DFT results

## gurimite (Ba3V2O8), Ca on the Ba site (Ca_Ba) (6-fold site), 16.7% Ca doping
hybrid DFT (HSE06) results
theoretical largest energy gap near the Fermi level: 5.476 eV
theoretical energy gap between occupied and unoccupied states: 5.476 eV
expt.: undoped Ba3V2O8 (R-3m): band gap = 3.8 eV (powder, diffuse reflectance)

## titanite-type CaGe2O5 (space group C2/c), Cu on the Ge site (CuGe) (4-fold site), substituted fraction x = 1/8
DD-RSH-CAM results
remark: doubtful
theoretical largest energy gap near the Fermi level: 3.519 eV

## epsilon-InSe (space group P-6m2), Al on the In site (AlIn) (site 2 of 2), substituted fraction x = 1/16
DD-r2SCANH results
theoretical largest energy gap near the Fermi level: 1.596 eV
theoretical energy gap between occupied and unoccupied states: 1.596 eV
expt.: undoped InSe (P-6m2): band gap = 1.31 eV (4 K, near-band-edge photoluminescence peak)

## CdHg2ZnTe4 (space group P-4m2), neutral Hg-on-Zn antisite, 32-atom cell
r2SCAN+rVV10 results
theoretical largest energy gap near the Fermi level: 0.313 eV
theoretical energy gap between occupied and unoccupied states: 0.313 eV

## CaSc2SiN4 (space group Cmcm), neutral Sc vacancy, 48-atom cell
hybrid DFT (HSE06) results
theoretical largest energy gap near the Fermi level: 0.905 eV
theoretical energy gap between occupied and unoccupied states: 0.000 eV
net spin magnetisation per cell: 3 μB
maximum atom-resolved spin moment: 0.560 μB

## Mg3CdO4 (space group Pmn21)
DD-PBE0 results
theoretical largest energy gap near the Fermi level: 4.932 eV
theoretical energy gap between occupied and unoccupied states: 4.932 eV

## tetragonal Tl5Te2Br (space group I4/mcm), S on the Br site (SBr), substituted fraction x = 1/4
hybrid DFT (HSE06) results
theoretical largest energy gap near the Fermi level: 0.757 eV
theoretical energy gap between occupied and unoccupied states: 0.000 eV

## layered LiNbO2, Ni on the Nb site (NiNb), substituted fraction x = 1/8
hybrid DFT (HSE06) results
theoretical largest energy gap near the Fermi level: 0.868 eV
theoretical energy gap between occupied and unoccupied states: 0.868 eV
net spin magnetisation per cell: 3 μB
maximum atom-resolved spin moment: 1.228 μB